compound  symmetry  case  method  remark  result  lab value
VSSe  P-6m2, No. 187  -  PBE+D3(BJ)  -  mean atomic volume 17.8 Å^3/atom  -
TaPtNi2Si4  Pm  -  PBEsol  -  calculated density 9.033 g/cm^3; average nearest-neighbor distance ⟨d$_{NN}$⟩ 2.327 Å; lattice parameter along the a axis 5.076 Å; b-axis lattice constant 3.474 Å; unit-cell edge length c 6.506 Å; cell angle beta (conventional cell) 103.9 degrees  -
InGaNAs  P3m1, No. 156  ε = +3.6% along [1-100], all other strain components zero  PBE  -  calculated energy band gap 0.00 eV  -
PtCdAl$_{2}$  P-3m1, No. 164  -  PBEsol  -  calculated density 7.612 g/cm^3; average nearest-neighbor distance ⟨d$_{NN}$⟩ 2.565 Å; lattice parameter along the a axis 4.107 Å; unit-cell edge length c 5.397 Å; mean bond length between the Cd site and its 8 nearest neighbours 2.927 Å  -
In2SeS  -  sheet  r2SCAN+rVV10  -  calculated energy band gap 2.16 eV  -
Al$_{4}$TeSe$_{2}$S  P3m1, No. 156  -  PBE+D3(BJ)  -  formation enthalpy -0.59 eV per atom  -
GdIr$_{4}$B$_{4}$  P4$_{2}$/n, No. 86  -  PBE+U  -  largest single-site spin moment (m$_{max}$) 6.890 μ_B  -
Co2CuIn  P3m1  -  RPBE  -  density of states N(E) averaged over approximately E$_{F}$ ± 0.2 eV 0.806 states/eV per atom; largest single-site spin moment (m$_{max}$) 1.855 μ_B  -
Au$_{3}$Mg  Pm-3m, No. 221  -  r2SCAN  -  formation enthalpy -0.40 eV per atom  -
β-quartz SiO$_{2}$  -  (10-10)-plane biaxial strain: -1.2%  non-SCC DFTB (tight binding)  -  mean atomic volume 12.9 Å^3/atom  unstrained SiO2 (P6222): volume 13.23 Å³/atom (diffraction)
MgO  Fm-3m, No. 225  -  AM05  -  mean atomic volume 9.4 Å^3/atom  volume 9.34 Å³/atom (diffraction)
LiMgIn$_{2}$  F-43m, No. 216  pressurized to 6 GPa  optB88-vdW  -  density of states N(E) averaged over approximately E$_{F}$ ± 0.2 eV 0.463 states/eV per atom; mean Fermi speed 9.364 10⁵ m/s  -
NbHfO4  P2_1/m, No. 11  -  PBE  -  mean bond length between the Nb site and its 4 nearest neighbours 2.083 Å  -
YTiO3  Pm-3m  -  PBE  -  calculated density 5.230 g/cm^3; average nearest-neighbor distance ⟨d$_{NN}$⟩ 2.104 Å; lattice parameter along the a axis 3.886 Å; mean bond length between the Ti site and its 6 nearest neighbours 1.943 Å  -
Sn$_{5}$MgSe$_{6}$  P4mm, No. 99  -  r2SCAN+rVV10  -  calculated energy band gap 0.18 eV  -
Ga$_{2}$TiO$_{5}$  C2/c, No. 15  +0.8% uniaxial strain parallel to [010]  optB88-vdW  -  mean atomic volume 10.6 Å^3/atom  -
BiAlO$_{3}$  P3m1, No. 156  -  r2SCANh  -  calculated energy band gap 2.25 eV  -
marcasite-type RuP$_{2}$  -  ε = +3% along [100], all other strain components zero  GW (G0W0@PBE)  -  calculated direct gap E$_{g}$,dir 1.300 eV  -
LiLa$_{4}$CuO$_{8}$  Cmmm, No. 65  +1.6% uniaxial strain parallel to [100]  LDA  -  strain-induced change in total energy 1.667 meV/atom; σ$_{uniaxial}$ (tensile > 0) 2.841 GPa  -
SnSi$_{5}$Ge$_{6}$  Pmm2, No. 25  -1.5% uniaxial strain parallel to [010]  LDA  -  mean atomic volume 21.4 Å^3/atom  -
ilmenite-type LiTaO$_{3}$  -  -  LDA  -  formation enthalpy -3.09 eV per atom  LiTaO3 (hexagonal, R3c): formation enthalpy -2.9418 eV/atom (298 K)
Pb$_{5}$STe$_{4}$  I4/mmm, No. 139  -  GFN1-xTB (tight binding)  without LO-TO splitting  maximum zone-center phonon frequency (no LO-TO splitting) 263 cm-1  -
Sn2GeSi  R3m  -  SevenNet-l3i5 (machine-learned potential)  without LO-TO splitting  maximum zone-center phonon frequency (no LO-TO splitting) 312 cm-1  -
γ-TiAl  -  pressurized to 1.5 GPa  MEAM (force field)  -  mean atomic volume 16.4 Å^3/atom  -